DFT results

Ga2 In1 P3 [P3m1, No. 156], -1.5% (0001) biaxial strain by GW (G0W0@PBE) → theoretical band gap 1.75 eV
B1 In1 N4 Sc2 [P3m1, No. 156] by B3LYP → theoretical band gap 2.42 eV
Ge1 O3 Ti1 [Pm-3m, No. 221] by GW (G0W0@PBE) → theoretical band gap 3.14 eV
TiSiO4 [Cmmm] by DFT-HSE06 → theoretical band gap 2.64 eV
N1 O1 Zr2 [R-3m, No. 166], under an applied pressure of 10 GPa by DFT-PBEsol → theoretical band gap 0.00 eV
Li3TaO4 [Pmn21], -0.5% uniaxial strain along [001] by DFT-HSE06 → theoretical band gap 7.02 eV; vs expt.: unstrained Li3TaO4 (alloy, Fm-3m): band gap = 4.65 eV
Se1 Sn1 Te1 [P3m1, No. 156], at the lattice parameters of PtSeTe by DFT-PBE → theoretical band gap 0.00 eV
S1 Se1 Te4 Zn6 [P3, No. 143] by HSE06@PBE → theoretical band gap 1.59 eV
As2 Si1 Zn1 [P3m1, No. 156] by DFT-PBEsol → theoretical band gap 0.00 eV; vs expt.: As2 Si1 Zn1 (chalcopyrite, I-42d): band gap = 1.7 eV (300 K, direct)
Ba2 O6 Pd1 W1 [Fm-3m, No. 225], at the lattice parameters of Ba2NiWO6 by DFT-PBEsol → theoretical band gap 0.00 eV
N1 V1 Zr3 [Cmcm, No. 63] by optB88-vdW → theoretical band gap 0.00 eV
CoAl2O4 [Fd-3m] by optB88-vdW → theoretical band gap 0.87 eV; vs expt.: CoAl2O4 (Fd-3m): band gap = 3.9 eV (powder, nanostructure, diffuse reflectance)
Ti3SiO8 [C2/m], -1% biaxial strain in the (001) plane by HSEsol → theoretical band gap 2.98 eV
AlB3N2P2 [Cm] by GFN1-xTB (tight binding) → theoretical band gap 0.84 eV
Hg-1223 (HgBa2Ca2Cu3O8), +1.6% [100] uniaxial strain by optB88-vdW → theoretical band gap 0.00 eV
MgZnO2 [C2/m], +1% uniaxial strain along [010] by PBE0 → theoretical band gap 4.54 eV; vs expt.: Mg0.5Zn0.5O (alloy): band gap = 4.5 eV (film, metastable solid solution)
CdZn3S4 [P3m1] by HSE06@PBE → theoretical band gap 2.70 eV; vs expt.: Cd0.25Zn0.75S (alloy, P63mc): band gap = 3.2 eV (film, optical absorption)
4H-Si [P6_3/mmc, No. 194], +3% (11-20) biaxial strain by rSCAN → theoretical band gap 0.43 eV; vs expt.: unstrained Si (phase not stated): band gap = 1.12 eV (indirect, intrinsic)
Al1 As3 Ga1 In2 P1 [Cm, No. 8], +1.2% (001) biaxial strain by PBE0@PBE → theoretical band gap 1.81 eV
2H-PbI2, -3.6% biaxial strain in (0001), no Poisson relaxation by HSE06@PBE → theoretical band gap 2.69 eV; vs expt.: unstrained PbI2 (hexagonal, P-3m1): band gap = 2.3 eV (300 K, direct)
YPbPI2 [P-6m2], at 6 GPa by rVV10 → theoretical band gap 0.00 eV
Ag1 H2 Li1 [R-3m, No. 166] by HSE06@PBE → theoretical band gap 1.04 eV
Co6 Mn1 Pt1 [P4/mmm, No. 123] by DFT-PBEsol (remark: not the ground state) → theoretical band gap 0.00 eV
C1 Ge2 Pb1 Si2 [Cm, No. 8] by DFT-PBE → theoretical band gap 0.00 eV